First-principles data

In experiments on SrPd2P2 (I4/mmm), the electron–phonon coupling constant is 0.42 (single crystal, by McMillan's formula). According to PBEsol, SrPd2P2 (No. 139) has a resistivity from phonons at 300 K (in the basal plane) of 29.03 μΩ cm, a resistivity from phonons at 300 K (along c) of 11.79 μΩ cm, an electron-phonon coupling constant λ of 0.436 and an electrons' mean free path at 300 K of 7.616 nm.
At the PBEsol level, CaAg4P2 (Cmmm) (+1.6% biaxial strain in the (001) plane) shows a density of states within about 0.2 eV of the Fermi level of 0.253 states/eV per atom, an energy relative to the unstrained cell of 3.863 meV/atom and a mean in-plane stress, positive in tension of 2.130 GPa.
According to PBEsol, Mg3ZnO4 (P-43m) (at 8 GPa) has a computed smallest direct gap of 2.895 eV.
According to r2SCAN, AlBP2 (P-4m2) (-1% biaxial strain in the (001) plane) has a volume of 15.6 Å³ per atom.
At the PBEsol level, BeZn3Te4 (No. 115) shows a lowest optical phonon at the zone centre (negative if imaginary) of 48.36 cm⁻¹, a mean electronic relative permittivity of 8.625 and a long-wavelength refractive index (mean over directions) of 2.937.
At the GFN1-xTB (tight binding) level, BeCu2Br4 (No. 121) shows a computed band gap of 3.27 eV.
Experimentally, ZrC (Fm-3m) has a formation enthalpy of -44 kcal/mol (NaCl type, 298 K). At the PBEsol level, rock-salt zirconium carbide shows an energy of formation of -0.93 eV per atom.
At the LDA level, Li2InO2F (No. 164) shows a volume of 9.8 Å³ per atom.
In the lab, unstrained In0.8Ga0.2As (alloy, F-43m) shows a highest zone-centre phonon of 250 cm⁻¹ (far-infrared reflectivity). According to PET-OMAD-S (machine-learned potential), ordered In0.8Ga0.2As (No. 44) (uniaxial [100] strain of -1%) (remark: without LO-TO splitting) has a top optical phonon of 240 cm⁻¹.
Experiment gives SiC (3C (zinc blende), F-43m) a highest zone-centre phonon of 797.5 cm⁻¹ (292 K, FTIR reflectance). At the HSE06 level, silicon carbide (No. 12) (remark: without LO-TO splitting) shows a top optical phonon of 976 cm⁻¹.
According to r2SCAN-L, Cd3Se2Te (No. 156) has an energy of formation of -0.64 eV per atom.
In the lab, PtSe2 (1T, P-3m1) shows a band gap of 0.62 eV (film, bilayer, scanning tunneling spectroscopy). According to HSE06+D3(BJ), 1T-platinum diselenide (No. 164) (remark: doubtful: it relaxed to a cell whose proportions differ from the given one's by over 8%) has a computed band gap of 0.00 eV.
At the r2SCAN level, AgCuAl2O4 (P-6m2) (-0.5% biaxial strain in the (0001) plane) shows an energy relative to the unstrained cell of 0.749 meV/atom and a mean in-plane stress, positive in tension of -1.973 GPa.
At the r2SCAN level, Na3CrH6 (No. 148) shows a largest spin moment on one atom of 2.290 μB.
According to r2SCAN, TiCr2SiC4 (P3m1) has a lowest optical phonon at the zone centre (negative if imaginary) of 132.5 cm⁻¹.
According to r2SCAN, WInO4 (No. 65) (+2% biaxial strain parallel to (001)) (remark: without LO-TO splitting) has a top optical phonon of 773 cm⁻¹.
According to optB86b-vdW, Zn2SiGeSe6 (R3) (remark: doubtful: it includes the strain energy of another functional's geometry) has an energy of formation of -0.30 eV per atom.
According to PBEsol, SrY2F8 (No. 12) has a hole mass (harmonic mean over directions) of 3.837 m_e, a shear modulus (Hill average) of 21.36 GPa, a Young's modulus (Hill average) of 59.24 GPa, a Poisson's ratio (Hill average) of 0.387 and a longitudinal speed of sound in a polycrystal of 4.897 km/s.
At the PBEsol level, FeNiSi8 (No. 65) shows a lowest optical phonon at the zone centre (negative if imaginary) of 74.55 cm⁻¹.
At the HISS level, PtAuZn (No. 107) shows a volume of 15.3 Å³ per atom.
At the PET-MAD-S 1.6 (machine-learned potential) level, ZnAl2SiN4 (No. 121) (remark: without LO-TO splitting) shows a top optical phonon of 813 cm⁻¹.
According to GFN1-xTB (tight binding), GeSi2 (No. 74) has a volume of 22.7 Å³ per atom.
According to HSE06+D3(BJ), SnPtS4 (P-3m1) (+4.5% uniaxial strain along [1-100]) has a computed smallest direct gap of 2.022 eV.
At the SevenNet-0 (machine-learned potential) level, ordered Mg0.5Zn0.5O (No. 129) shows a volume of 9.9 Å³ per atom.